Calculated properties

| Compound | Space group | System | Method | Remark | Computed energy gap [eV] | measured |
|---|---|---|---|---|---|---|
| ZrGe₂SiO₈ | Cmmm | +1.6% biaxial strain in the (001) plane | HSE06@PBE | - | 3.96 | - |
| LuBa₂Cu₃O₇ | Pmmm | - | DFT-PBEsol | - | 0.00 | - |
| enargite-type Cu₃PSe₄ | - | +1% biaxial strain in the (100) plane | WC | - | 0.00 | unstrained Cu3PSe4 (Pmn21): band gap 1.35 eV (optical band gap) |
| Al2Ge2O5 | P-3m1 | - | rVV10 | doubtful: the gap is so narrow that the bands may be crossed or inverted | 0.12 | - |
| W₂SSe₃ | P3m1 | +1.5% biaxial strain in the (0001) plane, other dimensions held | HSE06@PBE | - | 1.24 | - |
| NaLaHf₂O₆ | Fm-3m | - | DFT-PBEsol | - | 2.72 | - |
| Pb₂ZrTiO₆ | I4mm | -1.5% biaxial strain in the (001) plane | PBEsol0 | - | 4.00 | - |
| Bi2WO6 | Aea2 | -1.6% uniaxial strain along [001] | HSE06@PBE | - | 3.23 | - |
| CuAg7O4 | R-3m | -2% biaxial strain in the (10-10) plane | BLYP+D3(BJ) | doubtful: the gap is so narrow that the bands may be crossed or inverted | 0.08 | - |
| Mo₂Pt₃ | P-3m1 | - | PW91 | - | 0.00 | - |
| BaSi₂ | P6/mmm | at 0.5 GPa | DFT-PBEsol | - | 0.00 | BaSi2 (Pnma) at ambient pressure: band gap 1.3 eV |
| Cd2AsBr | P-6m2 | - | revTPSS | - | 0.00 | - |
| 8H-SiC | P6₃mc | +3% biaxial strain in the (10-10) plane | DFT (LDA) | - | 1.34 | unstrained SiC (8H, P63mc): band gap 2.86 eV (indirect, exciton gap) |
| Ga₃AlAs₄ | Cm | -1.5% biaxial strain in the (010) plane | HSE06@PBE | - | 1.41 | Ga0.75Al0.25As (alloy, F-43m): band gap 1.81 eV (film, 300 K, direct, reflectivity) |
| AlCo | Pm-3m | on the lattice of TiCo | optB86b-vdW | - | 0.00 | unstrained AlCo (Pm-3m): band gap 0 eV (metallic, no gap) |
| Ge2Si3 | C2/m | - | DFT-HSE06 | - | 1.00 | - |